First-principles data

Within Stillinger-Weber (force field), 4H-ZnS ((0001)-plane biaxial strain: -0.8%) is found to have an atomic volume of 20 A^3/atom. Experiment gives unstrained ZnS (4-layer polytype, P63mc) a volume of 19.81 Å³/atom (diffraction).

Within MACE-MPA-0 (machine-learned potential), Fe3 Mn2 Ni3 Pt4 (No. 38) (+3% strain applied along the [001] axis) is found to have an atomic volume of 13 A^3/atom.

Within GGA-PBEsol, gamma-TiAl (No. 123) is found to have a DOS within ~0.2 eV of E_F of 0.910 states/eV per atom and a Fermi velocity averaged over the Fermi surface of 3.671 10⁵ m/s.

Within GFN1-xTB (tight binding), Al1 As3 Ga3 Sb1 (No. 6) is found to have a Hill-averaged shear modulus G_H of 23.08 GPa, an E_VRH of 61.14 GPa, a Poisson's ratio ν_H in the Hill approximation of 0.325, an empirically estimated Vickers hardness of 3.485 GPa, a polycrystalline longitudinal sound velocity of 4.251 km s⁻¹ and a S-wave velocity of the polycrystalline material of 2.167 km s⁻¹.

ordered Ga0.25Al0.75N (No. 156) (under biaxial strain of +3% in the (0001) plane, other dimensions fixed) was studied in GGA-PBEsol, where its average nearest-neighbour interatomic distance equals 1.931 Å, its min. N–1NN distance equals 1.921 Å and its longest N bond length in the first coordination shell equals 1.991 Å.

YAlN2 (I41/amd) was studied in LAK, where its calculated band gap E_g equals 1.8 eV.

Co1 Ru1 Si4 (No. 166) was studied in MACE-MPA-0 (machine-learned potential) (remark: without LO-TO splitting), where its ω_max(Γ) equals 334 cm⁻¹.

Ga2AlSb3 (P3m1) was studied in GGA-PBE, where its second-order elastic constant C44 equals 24.00 GPa.

Within WC, B3 HfN (remark: doubtful: it includes the strain energy of another functional's geometry) is found to have an E − E(P63/mmc) of 299.0 meV per atom.

Within GGA-PBEsol, Li2CuBi (Fm-3m) (at 12 GPa) is found to have an atomic volume of 14 A^3/atom.

Within GGA-PBE, elpasolite Cs2NaInCl6 is found to have a Hill-averaged shear modulus G_H of 10.14 GPa, an E_VRH of 25.69 GPa, a second-order elastic constant C11 of 33.80 GPa, a second-order elastic constant C12 of 10.60 GPa and a second-order elastic constant C44 of 9.27 GPa.

Within GGA-PBEsol, As1 Nb3 P3 Ta1 (No. 8) ((001)-plane biaxial strain: +1%) is found to have a strain energy of 3.080 meV per atom and a direction-averaged in-plane stress σ_ip (positive for tension) of 3.216 GPa.

Hf1 O6 Pb2 Ti1 (No. 123) was studied in WC, where its ΔE_f equals -2.6 eV/atom.

Al3 As1 P2 (No. 44) was studied in PET-OMat-S+D3(BJ) (machine-learned potential), where its Debye temperature from elastic constants equals 469.9 K.

Hg2SeTe (P-4m2) (+3.6% shear strain between [110] and [001]) was studied in GGA-PBE, where its lowest Γ-point phonon frequency excluding acoustic modes (imaginary reported as negative) equals 17.52 cm⁻¹.

Within GGA-PBEsol, Ir1 Mn1 Nb1 Ni1 (No. 25) (-0.5% strain applied along the [100] axis) is found to have a magnetization M of 0.0 μ_B/atom.